Within GGA-PBE, SnGe in P63mc, hexagonal is found to have a cell volume per atom of 30 A^3/atom.
Within PBE+D3(BJ), Ag2FCl in P4/mmm is found to have a cell volume per atom of 18 A^3/atom.
NaAgClBr in R3m, rhombohedral (-0.75% isotropic strain within the (0001) plane) was studied in RPBE, where its cell volume per atom equals 26 A^3/atom.
Within r²SCAN, Sn4SSeTe2 in Pm is found to have a cell volume per atom of 31 A^3/atom.
Within GGA-PBE, MoTaAs3 in C2/m, monoclinic is found to have a cell volume per atom of 18 A^3/atom.
GaAlN2 in P3m1 (-1.2% biaxial strain in the (0001) plane) was studied in GGA-PBE, where its cell volume per atom equals 11 A^3/atom.
Cd6S3Se2Te in P4/mmm, tetragonal (at 8 GPa) was studied in PBE+D3(BJ), where its cell volume per atom equals 21 A^3/atom.
HfTa5C6 in P-3m1, trigonal was studied in GGA-PBE, where its cell volume per atom equals 11 A^3/atom.
Within PBE+D3(BJ), BiTaC2 in R3m, rhombohedral is found to have a cell volume per atom of 19 A^3/atom.
Al2AsN in P4/mmm, tetragonal was studied in PET-MAD-S 1.6 (machine-learned potential), where its cell volume per atom equals 14 A^3/atom.
Zr2InC MAX phase (+2% isotropic strain within the (0001) plane) was studied in LDA, where its cell volume per atom equals 18 A^3/atom.
wurtzite CdTe in P63mc was studied in Stillinger-Weber (force field), where its cell volume per atom equals 34 A^3/atom. As measured, CdTe (F-43m) has a volume of 34.01 Å³/atom (diffraction).
InGa3O6 in R3, rhombohedral was studied in LDA, where its cell volume per atom equals 10 A^3/atom.
Within GGA-PBEsol, cadmium monosulfide in P63/mmc, hexagonal (under uniaxial strain of +1% in the [11-20] direction) is found to have a cell volume per atom of 20 A^3/atom. Measurements on unstrained CdS (F-43m) find a volume of 24.81 Å³/atom (diffraction).
Within LDA, 1T-hafnium(IV) sulfide (-0.5% isotropic strain within the (0001) plane) is found to have a cell volume per atom of 21 A^3/atom.
Within LDA, PbGe2 in P-3m1, trigonal is found to have a cell volume per atom of 27 A^3/atom.
Al2GaAs3 in I-4m2, tetragonal (+2% isotropic strain within the (110) plane) was studied in SCAN, where its cell volume per atom equals 23 A^3/atom.
Ba2TiSnO6 in P4/mmm (-1.5% biaxial strain in the (001) plane) was studied in rigid-ion Morse (force field), where its cell volume per atom equals 13 A^3/atom.
Within r2SCAN+SOC, PbSiC2 in P-4m2, tetragonal is found to have a cell volume per atom of 14 A^3/atom.
ZrTi3O8 in P-4m2, tetragonal (at 12 GPa) was studied in GFN1-xTB (tight binding), where its cell volume per atom equals 10 A^3/atom.
Zn2ScAl3O8 in Cm, monoclinic was studied in GGA-PBE, where its cell volume per atom equals 11 A^3/atom.
Ga5AlN6 in Cm, monoclinic (-1.6% isotropic strain within the (001) plane) was studied in PET-OMAD-S (machine-learned potential), where its cell volume per atom equals 11 A^3/atom.
Within GGA-PBE, tin(IV) oxide in C2/m, monoclinic is found to have a cell volume per atom of 15 A^3/atom. Measurements on SnO2 (P42/mnm) find a volume of 11.97 Å³/atom (diffraction).
InBAsP in R3m, rhombohedral was studied in GGA-PBE, where its cell volume per atom equals 20 A^3/atom.
Within PET-OMat-S (machine-learned potential), AuNiSn2 in R3, rhombohedral is found to have a cell volume per atom of 20 A^3/atom.
CoNi7Al8 in Pmmm, orthorhombic was studied in GGA-PBE, where its cell volume per atom equals 12 A^3/atom.
CdZnO2 in P-4m2, tetragonal was studied in r²SCAN, where its cell volume per atom equals 14 A^3/atom.
LiSrN in P42/mmc, tetragonal was studied in PET-MAD-S 1.6 (machine-learned potential), where its cell volume per atom equals 18 A^3/atom.
alpha-tungsten silicide was studied in GGA-PBE, where its cell volume per atom equals 14 A^3/atom. Experimentally, WSi2 (I4/mmm) has a volume of 13.48 Å³/atom (diffraction).
NbW2MoS8 in P3m1, trigonal (+0.8% isotropic strain within the (0001) plane) was studied in GFN1-xTB (tight binding), where its cell volume per atom equals 17 A^3/atom.
Within GGA-PBE, RbSrBr2I in P4/mmm, tetragonal (remark: doubtful) is found to have a cell volume per atom of 47 A^3/atom.
Al3PAs2 in I-4m2 was studied in GFN1-xTB (tight binding), where its cell volume per atom equals 22 A^3/atom.